Simulation summary

BLYP predicts that rock-salt ScN (Fm-3m) has a mean atomic volume of 11.8 Å³/atom. In the lab, it shows a volume of 11.39 Å³/atom (diffraction).
DFT (PBE) predicts that Cd₂HgS₂Se₃Zn₂ (Cm) has a mean atomic volume of 25.8 Å³/atom.
PET-OMat-S (machine-learned potential) gives AgCuSc₂ (Fm3̄m) a mean atomic volume of 18.8 Å³/atom.
DFT (PBEsol) gives Hf₃O₂Sn₂Zr (C2) a mean atomic volume of 18.5 Å³/atom.
PBE+D3(BJ) predicts that HfZr2Se6 (R-3) has a mean atomic volume of 24.3 Å³/atom.
DFT (PBE) gives NbO₆Sr₂Ti (P4/mmm) a mean atomic volume of 12.8 Å³/atom.
DFT (r2SCAN) predicts that As₂Ba₃La (Immm) has a mean atomic volume of 35.6 Å³/atom.
MACE-MPA-0 (machine-learned potential) gives Pb (Fm-3m) a mean atomic volume of 31.3 Å³/atom. Experimentally, it has a volume of 30.32 Å³/atom (diffraction).
PET-MAD-S 1.6 (machine-learned potential) predicts that Hf3Zr3C5N (P31m) has a mean atomic volume of 12.6 Å³/atom.
DFT (PBEsol) predicts that N₃Ta₂V (P6̄) has a mean atomic volume of 10.5 Å³/atom.
DFT (PBE) gives In2AlGaS2Te2 (C2) a mean atomic volume of 30.0 Å³/atom.
DFT (PBEsol) gives As3N5 (Imm2) a mean atomic volume of 11.4 Å³/atom.